formula	space group	case	measured	theory	remark	result
Co₄Mn₂SiGe	P4/mmm	-	-	GGA-PBEsol	-	unit cell dimension a 3.960 Å; c-axis lattice parameter 5.620 Å; theoretical density 8.410 g/cm^3; mean distance to the closest neighbouring atom 2.418 Å
BiTi₂	I4/mmm	8 GPa	-	r²SCAN	-	unit cell dimension a 3.968 Å; c-axis lattice parameter 14.40 Å; theoretical density 8.928 g/cm^3; mean distance to the closest neighbouring atom 2.797 Å; shortest Ti–X distance (X in the first shell) 2.792 Å; distance from Ti to its farthest first-shell neighbor 3.050 Å
GaIn₇As₄Sb₄	Pm	-	-	r²SCAN	-	unit cell dimension a 7.699 Å; lattice parameter b 4.438 Å; c-axis lattice parameter 14.76 Å; theoretical density 5.551 g/cm^3; mean distance to the closest neighbouring atom 2.670 Å; β angle of the conventional unit cell 100.1 °
Co₂Y₄Mg₃	P2/m	-0.75% [100] uniaxial strain	-	r²SCAN	-	unit cell dimension a 7.473 Å; lattice parameter b 3.698 Å; c-axis lattice parameter 8.264 Å; theoretical density 4.223 g/cm^3; mean distance to the closest neighbouring atom 2.757 Å; shortest Y–X distance (X in the first shell) 2.682 Å
Ge3Sn8C	P3m1	-3% biaxial strain in the (0001) plane	-	r²SCAN	-	unit cell dimension a 4.192 Å; c-axis lattice parameter 21.73 Å; theoretical density 5.921 g/cm^3; mean distance to the closest neighbouring atom 2.526 Å; shortest Sn–X distance (X in the first shell) 2.486 Å; distance from Sn to its farthest first-shell neighbor 2.830 Å
GeSi₅	C222	-	-	HSE	-	unit cell dimension a 5.468 Å; lattice parameter b 16.41 Å; c-axis lattice parameter 5.468 Å; theoretical density 2.884 g/cm^3; mean distance to the closest neighbouring atom 2.361 Å; shortest Ge–X distance (X in the first shell) 2.391 Å
FeNiSrF₇	C2	-	-	PBE+U	-	unit cell dimension a 10.79 Å; lattice parameter b 9.908 Å; c-axis lattice parameter 5.470 Å; β angle of the conventional unit cell 117.8 °
Ti7In4	R-3m	-0.5% uniaxial strain along [0001]	-	GGA-PBEsol	-	unit cell dimension a 5.650 Å; c-axis lattice parameter 22.14 Å; theoretical density 6.466 g/cm^3; mean distance to the closest neighbouring atom 2.775 Å; shortest Ti–X distance (X in the first shell) 2.659 Å; distance from Ti to its farthest first-shell neighbor 3.018 Å
Zn₂Cd₅S₆Se	R3m	-3% [0001] uniaxial strain	-	r²SCAN	-	unit cell dimension a 4.119 Å; c-axis lattice parameter 68.34 Å; theoretical density 4.782 g/cm^3; mean distance to the closest neighbouring atom 2.451 Å; shortest Zn–X distance (X in the first shell) 2.305 Å; distance from Zn to its farthest first-shell neighbor 2.484 Å
Al4CO4	Cmc21	+0.5% uniaxial strain along [100]	Al4CO4 (Cmc21): a = 5.76, b = 8.537, c = 9.121 Å (diffraction, on the paper's own axes)	HSE	-	unit cell dimension a 5.762 Å; lattice parameter b 8.534 Å; c-axis lattice parameter 9.082 Å; theoretical density 2.736 g/cm^3; mean distance to the closest neighbouring atom 1.801 Å; shortest C–X distance (X in the first shell) 1.901 Å
Fe₂RuSr₃O₉	P3̄m1	-	-	r²SCAN	-	unit cell dimension a 5.499 Å; c-axis lattice parameter 6.750 Å; theoretical density 5.821 g/cm^3; mean distance to the closest neighbouring atom 2.100 Å; shortest Sr–X distance (X in the first shell) 2.747 Å; distance from Sr to its farthest first-shell neighbor 2.763 Å
Nb₁₀Si₆C	P3̄1m	-	-	r²SCAN	-	unit cell dimension a 7.563 Å; c-axis lattice parameter 5.246 Å; theoretical density 7.090 g/cm^3; mean distance to the closest neighbouring atom 2.465 Å
TaZrSc₂N₄	P2/m	+2.25% [001] uniaxial strain	-	r²SCAN	-	unit cell dimension a 5.465 Å; lattice parameter b 3.148 Å; c-axis lattice parameter 5.647 Å; theoretical density 7.588 g/cm^3; mean distance to the closest neighbouring atom 2.236 Å; shortest N–X distance (X in the first shell) 2.219 Å
UAsS	I4/mmm	-	UAsS (PbFCl type, P4/nmm): density 9.326 g/cm³ (X-ray diffraction)	GGA-PBEsol	-	unit cell dimension a 3.820 Å; c-axis lattice parameter 15.67 Å; theoretical density 10.02 g/cm^3; mean distance to the closest neighbouring atom 2.714 Å
Sn₃RuY₃Ge₂	P6̄2m	+1.5% [11̄00] uniaxial strain	-	r²SCAN	-	unit cell dimension a 7.491 Å; c-axis lattice parameter 4.216 Å; theoretical density 7.174 g/cm^3; mean distance to the closest neighbouring atom 2.873 Å; shortest Y–X distance (X in the first shell) 3.027 Å; distance from Y to its farthest first-shell neighbor 3.423 Å
AlFe₂B₂ MAB phase	-	ferromagnetic alignment	AlFe2B2 (orthorhombic AlFe2B2 type, Cmmm): a = 2.926, b = 11.025, c = 2.871 Å (300 K, X-ray powder diffraction, on the paper's own axes)	GGA-PBEsol	-	unit cell dimension a 2.894 Å; lattice parameter b 11.00 Å; c-axis lattice parameter 2.793 Å; theoretical density 5.986 g/cm^3; mean distance to the closest neighbouring atom 1.996 Å
SnNi₆Ca₂C	R3̄m	-	-	r²SCAN	-	unit cell dimension a 5.345 Å; c-axis lattice parameter 18.19 Å; theoretical density 6.232 g/cm^3; mean distance to the closest neighbouring atom 2.147 Å; shortest C–X distance (X in the first shell) 1.883 Å; distance from C to its farthest first-shell neighbor 1.883 Å
sulfur	I4/mmm	3 GPa	S (rhombic α, Fddd) at ambient pressure: density 2.07 g/cm³ (293 K)	r2SCAN+D3(BJ)	-	unit cell dimension a 2.979 Å; c-axis lattice parameter 9.083 Å; theoretical density 2.641 g/cm^3; mean distance to the closest neighbouring atom 1.873 Å; shortest S–X distance (X in the first shell) 1.873 Å; distance from S to its farthest first-shell neighbor 1.873 Å
Al₂GaLa₂Ge	P6̄m2	-	-	r²SCAN	-	unit cell dimension a 4.316 Å; c-axis lattice parameter 8.951 Å; theoretical density 5.452 g/cm^3; mean distance to the closest neighbouring atom 2.777 Å
beta-tin monosulfide	Cmcm	+0.8% [010] uniaxial strain	unstrained SnS (herzenbergite, Pnma): density 5.2 g/cm³ (from X-ray cell)	r2SCAN+rVV10	-	unit cell dimension a 4.062 Å; lattice parameter b 11.65 Å; c-axis lattice parameter 4.065 Å; theoretical density 5.204 g/cm^3; mean distance to the closest neighbouring atom 2.578 Å; shortest Sn–X distance (X in the first shell) 2.578 Å
MnCuCo4Sn2	P4/mmm	+0.75% biaxial strain in the (001) plane	-	GGA-PBEsol	-	unit cell dimension a 3.946 Å; c-axis lattice parameter 13.12 Å; theoretical density 9.621 g/cm^3; mean distance to the closest neighbouring atom 2.552 Å; shortest Sn–X distance (X in the first shell) 2.552 Å; distance from Sn to its farthest first-shell neighbor 2.790 Å
Mg2Ga	P-62c	at 8 GPa	Mg2Ga (~C22, P-62c) at ambient pressure: a = 7.85, c = 6.94 Å	GGA-PBEsol	doubtful	unit cell dimension a 7.477 Å; c-axis lattice parameter 6.425 Å; shortest Ga–X distance (X in the first shell) 2.651 Å
Bi₃SbV₄O₁₆	P2	+1.6% isotropic strain within the (100) plane	-	r²SCAN	-	unit cell dimension a 4.958 Å; lattice parameter b 12.19 Å; c-axis lattice parameter 5.383 Å; theoretical density 6.167 g/cm^3; mean distance to the closest neighbouring atom 1.818 Å; shortest V–X distance (X in the first shell) 1.663 Å
C₅H₄N₂O₂	P2₁/m	3 GPa	C5H4N2O2 (P21/m): a = 6.008, b = 6.352, c = 7.483 Å (single crystal, 293 K, single-crystal X-ray diffraction, on the paper's own axes)	r2SCAN+D3(BJ)	-	unit cell dimension a 5.683 Å; lattice parameter b 5.595 Å; c-axis lattice parameter 7.334 Å; theoretical density 1.891 g/cm^3; mean distance to the closest neighbouring atom 1.155 Å; shortest O–X distance (X in the first shell) 1.060 Å